DFT results

Crystal & Symmetry & Case & Method & Remark & Result & lab value \\
\hline
orthorhombic NbMoV$_2$Se$_8$ & Pmmm & - & DFT-PBE & - & near-Fermi-level density of states (DOS, window half-width ≈ 0.4 eV) 0.788 states/eV per atom; spin polarization near the Fermi level 18.65 % & - \\
monoclinic Ta$_5$NbN$_6$ & Cm & +3% [100] uniaxial strain, lateral dimensions fixed & DFT-PBEsol & doubtful & near-Fermi-level density of states (DOS, window half-width ≈ 0.4 eV) 0.120 states/eV per atom & - \\
monoclinic Co$_6$HfZr$_2$Si$_6$ & C2/m & +1.5% [100] uniaxial strain & DFT-PBE & - & near-Fermi-level density of states (DOS, window half-width ≈ 0.4 eV) 0.584 states/eV per atom; E(ε) − E(0) 2.429 meV/atom; tension-positive uniaxial stress 3.905 GPa & - \\
monoclinic Ti$_5$MoC$_6$ & C2/m & - & DFT-r2SCAN & - & near-Fermi-level density of states (DOS, window half-width ≈ 0.4 eV) 0.272 states/eV per atom & - \\
monoclinic CrGa$_4$ & C2/m & - & DFT-r2SCAN & - & near-Fermi-level density of states (DOS, window half-width ≈ 0.4 eV) 0.417 states/eV per atom; maximum local spin moment 3.387 Bohr magnetons & - \\
trigonal Hf$_3$Nb$_3$Al$_2$C$_4$ & P$\bar{3}$m1 & - & DFT-PBE & - & near-Fermi-level density of states (DOS, window half-width ≈ 0.4 eV) 0.317 states/eV per atom & - \\
hexagonal Mg$_{14}$AlSb & P$\bar{6}$m2 & - & DFT-r2SCAN & - & near-Fermi-level density of states (DOS, window half-width ≈ 0.4 eV) 0.370 states/eV per atom & - \\
Co4NiSi10 & Immm & at 4 GPa & DFT (LDA) & - & near-Fermi-level density of states (DOS, window half-width ≈ 0.4 eV) 0.277 states/eV per atom & - \\
monoclinic Zr$_7$NbN$_8$ & C2/m & - & DFT-PBE & - & near-Fermi-level density of states (DOS, window half-width ≈ 0.4 eV) 0.350 states/eV per atom & - \\
monoclinic Ti$_6$CN$_5$ & P2/m & -3% [010] uniaxial strain & DFT-PBEsol & - & near-Fermi-level density of states (DOS, window half-width ≈ 0.4 eV) 0.370 states/eV per atom; E(ε) − E(0) 12.78 meV/atom; tension-positive uniaxial stress -14.61 GPa & - \\
tetragonal Sb$_2$Sr$_2$CaFe$_2$O$_8$ & I4/mmm & - & r2SCAN+rVV10 & - & near-Fermi-level density of states (DOS, window half-width ≈ 0.4 eV) 0.232 states/eV per atom; spin polarization near the Fermi level -37.70 %; maximum local spin moment 3.006 Bohr magnetons & - \\
monoclinic Hf$_3$Si$_5$C$_4$Ge$_4$ & Pm & - & DFT-r2SCAN & - & near-Fermi-level density of states (DOS, window half-width ≈ 0.4 eV) 0.286 states/eV per atom & - \\
hexagonal HfNb$_2$Mo$_3$N$_6$ & P$\bar{6}$m2 & P$\bar{6}$m2-ordered, unlike-pair fraction 0% & DFT-PBEsol & - & near-Fermi-level density of states (DOS, window half-width ≈ 0.4 eV) 0.486 states/eV per atom; configurational energy (P3m1 ordering taken as zero) -6.161 meV/atom & - \\
rhombohedral Ti$_3$TaCo$_{12}$ & R$\bar{3}$m & - & DFT (LDA) & - & near-Fermi-level density of states (DOS, window half-width ≈ 0.4 eV) 1.242 states/eV per atom & - \\
monoclinic ZrTi$_2$SnS$_8$ & C2/m & +3% [100] uniaxial strain, lateral dimensions fixed & PBE+D3(BJ) & - & near-Fermi-level density of states (DOS, window half-width ≈ 0.4 eV) 0.146 states/eV per atom; E(ε) − E(0) 1.676 meV/atom; tension-positive uniaxial stress 1.002 GPa & - \\
tetragonal WSbO$_4$ & I4$_1$/a & - & LAK & - & near-Fermi-level density of states (DOS, window half-width ≈ 0.4 eV) 0.415 states/eV per atom & - \\
orthorhombic Sn$_{11}$VO$_{24}$ & Pmm2 & - & DFT-PBE & doubtful & near-Fermi-level density of states (DOS, window half-width ≈ 0.4 eV) 0.079 states/eV per atom; spin polarization near the Fermi level 28.06 % & - \\
trigonal WMoN$_2$ & P3m1 & - & WC & - & near-Fermi-level density of states (DOS, window half-width ≈ 0.4 eV) 0.398 states/eV per atom & - \\
monoclinic W$_2$Ta$_2$Ge$_3$Si$_5$ & Pm & - & MS2 & - & near-Fermi-level density of states (DOS, window half-width ≈ 0.4 eV) 0.247 states/eV per atom & - \\
W3ReSe2Te6 & Pm & - & r2SCAN+D3(BJ) & - & near-Fermi-level density of states (DOS, window half-width ≈ 0.4 eV) 0.297 states/eV per atom & - \\
orthorhombic CoNi$_3$Si$_8$ & Cmmm & +4.5% [010] uniaxial strain, lateral dimensions fixed & DFT-PBE & - & near-Fermi-level density of states (DOS, window half-width ≈ 0.4 eV) 0.228 states/eV per atom & - \\
monoclinic Cd$_3$S$_2$Se & P2/m & -0.8% (001) biaxial strain & PBE+rVV10L & - & near-Fermi-level density of states (DOS, window half-width ≈ 0.4 eV) 0.094 states/eV per atom & - \\
monoclinic Pt$_8$GeSi$_7$ & Cm & +1% (010) biaxial strain & optB88-vdW & - & near-Fermi-level density of states (DOS, window half-width ≈ 0.4 eV) 0.271 states/eV per atom; E(ε) − E(0) 2.073 meV/atom; mean in-plane stress σ$_∥$ (positive = tensile) 1.958 GPa & - \\
orthorhombic iron digermanide & Fmmm & - & DFT-PBE & - & near-Fermi-level density of states (DOS, window half-width ≈ 0.4 eV) 0.450 states/eV per atom; maximum local spin moment 1.354 Bohr magnetons & FeGe2 (I4/mcm): ordered moment = 1.2 μB (for Fe) \\